{"compound": "LuSi2NbO8", "space_group": "I-4m2", "method": "MACE-MPA-0+D3(BJ) (machine-learned potential)", "lowest optical-branch frequency at the BZ center (negative for an imaginary mode) [cm^-1]": 125.3}
{"compound": "Ba3GeS4", "space_group": "Pm-3m", "method": "optB88-vdW", "lowest optical-branch frequency at the BZ center (negative for an imaginary mode) [cm^-1]": -200.1}
{"compound": "SiGe", "space_group": "R-3m", "system": "+1% biaxial strain in the (10-10) plane", "method": "LDA", "lowest optical-branch frequency at the BZ center (negative for an imaginary mode) [cm^-1]": 83.83}
{"compound": "Hf2ZrS2Se4", "system": "nanosheet", "method": "PBEsol", "lowest optical-branch frequency at the BZ center (negative for an imaginary mode) [cm^-1]": 50.50}
{"compound": "Al3P2As", "space_group": "P3m1", "method": "PBEsol", "lowest optical-branch frequency at the BZ center (negative for an imaginary mode) [cm^-1]": 75.04, "average ε∞": 8.703, "isotropically averaged refractive index n(λ → ∞)": 2.950, "ne − no": -0.002}
{"compound": "Ga3AlAs4", "space_group": "Pmm2", "system": "+2% biaxial strain in the (100) plane", "method": "PBEsol", "lowest optical-branch frequency at the BZ center (negative for an imaginary mode) [cm^-1]": 71.67}
{"compound": "WS2", "space_group": "P63/mmc", "method": "PBE+D3(BJ)", "lowest optical-branch frequency at the BZ center (negative for an imaginary mode) [cm^-1]": 29.21, "average ε∞": 11.63, "experiment": "WS2 (3R, R3m): electronic permittivity 6.8 (along c, from reflectance at 0.83 um, at liquid-nitrogen temperature)"}
{"compound": "CaH2O2", "system": "sheet, +3% biaxial strain in its plane", "method": "PET-OMat-S (machine-learned potential)", "lowest optical-branch frequency at the BZ center (negative for an imaginary mode) [cm^-1]": 223.4}
{"compound": "CaCdGeP2", "space_group": "P63mc", "system": "-1% uniaxial strain along [11-20]", "method": "SevenNet-l3i5 (machine-learned potential)", "lowest optical-branch frequency at the BZ center (negative for an imaginary mode) [cm^-1]": 21.05}
{"compound": "cubic CdTe", "system": "+3% shear strain between [110] and [001]", "method": "PBEsol", "lowest optical-branch frequency at the BZ center (negative for an imaginary mode) [cm^-1]": 141.1}
{"compound": "Si11GeN16", "space_group": "P1", "method": "SevenNet-l3i5+D3(BJ) (machine-learned potential)", "lowest optical-branch frequency at the BZ center (negative for an imaginary mode) [cm^-1]": 157.0}
{"compound": "β-Si3N4", "space_group": "P63/m", "system": "-0.8% biaxial strain in the (10-10) plane", "method": "PBEsol", "lowest optical-branch frequency at the BZ center (negative for an imaginary mode) [cm^-1]": 172.3, "average ε∞": 4.304, "experiment": "unstrained Si3N4 (P63/m): electronic permittivity 4"}
{"compound": "FeCo3B4", "space_group": "Pm", "method": "PET-OMat-S (machine-learned potential)", "lowest optical-branch frequency at the BZ center (negative for an imaginary mode) [cm^-1]": 191.7}
{"compound": "NaYAsBr", "space_group": "P4/mmm", "system": "-1% biaxial strain in the (001) plane", "method": "PBEsol", "lowest optical-branch frequency at the BZ center (negative for an imaginary mode) [cm^-1]": 62.04}
{"compound": "HfOS", "space_group": "P213", "method": "LDA", "lowest optical-branch frequency at the BZ center (negative for an imaginary mode) [cm^-1]": 108.5}
{"compound": "Pd3Ir", "space_group": "Pm-3m", "method": "SevenNet-l3i5 (machine-learned potential)", "lowest optical-branch frequency at the BZ center (negative for an imaginary mode) [cm^-1]": 105.9}